r2SCAN meta-GGA run on BeMgF4 (Ia-3d) finished: crystal density = 3.17 g/cm3, energy above the convex hull of competing phases = 153 meV atom⁻¹, cohesive energy per atom = 5.02 eV atom⁻¹
HSE06 hybrid DFT run on V4Ga6Ca5O24 (I4122) finished: calculated lowest direct bandgap = 4.59 eV, crystal density = 4.27 g/cm3, energy above the convex hull of competing phases = 28 meV atom⁻¹
r2SCAN, from the Fermi surface run on Ni6TaZr5 (Amm2) finished: mean free-carrier plasma frequency ω_pl = 2.85 eV
HSE06 hybrid DFT run on Mo2SnK2O8 (R3m) finished: calculated bandgap energy = 3.69 eV
r2SCAN meta-GGA run on Mo3Ti2N6 (P63/mcm), (10-12) surface finished: γ_surf = 1.66 J/m²
HSE06 hybrid DFT run on alpha-Al4SiC4 finished: calculated lowest direct bandgap = 2.67 eV, crystal density = 3.05 g/cm3, energy above the convex hull of competing phases = 51 meV atom⁻¹ [observed: smallest direct gap = 3.2 eV (hexagonal wurtzite-type Al4SiC4, phase modulated spectroscopic ellipsometry), density = 3.03 g/cm³ (hexagonal)]
r2SCAN meta-GGA run on W2HfB3 (Cmcm) finished: volume per atom = 11.0 Å³/atom
r2SCAN meta-GGA run on bismuth niobate (BiNbO4) (Cmc21) finished: crystal density = 7.28 g/cm3, energy above the convex hull of competing phases = 25 meV atom⁻¹, cohesive energy per atom = 5.63 eV atom⁻¹ [observed: BiNbO4 (phase not stated): density = 7.297 g/cm³ (from XRD lattice parameters)]
HSE06 hybrid DFT run on TlCs2Br5 (Pnma) finished: calculated bandgap energy = 2.06 eV
evGW0 from r2SCAN run on CsRbSH2Se (Pm) finished: minimum vertical QP gap in eigenvalue-only self-consistent GW with fixed W (evGW0) = 5.66 eV
r2SCAN meta-GGA run on La4BaSi3 (I4/mcm), (102) surface finished: work function = 2.82 eV
r2SCAN meta-GGA run on Hf2GeB2 (P63/mmc), (0001) surface finished: γ_surf = 2.38 J/m²
r2SCANh run on rutile titania (P42/mnm) finished: ΔE_f = -3.35 eV atom⁻¹ [observed: formation enthalpy = -944.75 kJ/mol (rutile, 298.15 K, oxygen combustion calorimetry)]
r2SCAN meta-GGA run on GaAlB2O5 (P1), no spin finished: crystal density = 3.15 g/cm3, cohesive energy per atom = 6.06 eV atom⁻¹
r2SCAN+rVV10 run on half-Heusler CoNbSb (F-43m) finished: volume per atom = 17.4 Å³/atom
r2SCAN+rVV10 run on Al3Ir4CsSb (P4/nmm), (001) surface finished: γ_surf = 0.11 J/m²
the study of adsorption in HSE06 (starting from r2SCAN+rVV10's structures) run on ThPd2La4Te8 (P21), (101) surface, slab: large finished: CO adsorption energy (HSE06) = -0.80 eV
r2SCAN meta-GGA run on CoIr (R-3m) finished: ΔE_f = 0.07 eV atom⁻¹
r2SCAN meta-GGA run on LaBS3 (Pna21), (100) surface finished: γ_surf = 0.37 J/m²
r2SCAN meta-GGA run on La4Cu4O4SeS3 (P4mm) finished: magnetic moment per atom = 0.00 Bohr magnetons per atom
r2SCAN+rVV10 run on Sc9K2CsTe12 (P-31m) finished: magnetic moment per atom = 0.00 Bohr magnetons per atom
HSE06+D3 run on Cs4Na3CaBiTe3 (C2/m) finished: magnetic moment per atom = 0.00 Bohr magnetons per atom
r2SCAN meta-GGA run on GaCu6Ni5 (P63) (remark: the magnetic order is undecided) finished: magnetic moment per atom = 0.11 Bohr magnetons per atom
r2SCAN meta-GGA run on ZrSrN2 (R-3m), neutral Sr vacancy (V_Sr) finished: change in total cell magnetization due to one vacancy = 0.00 Bohr magnetons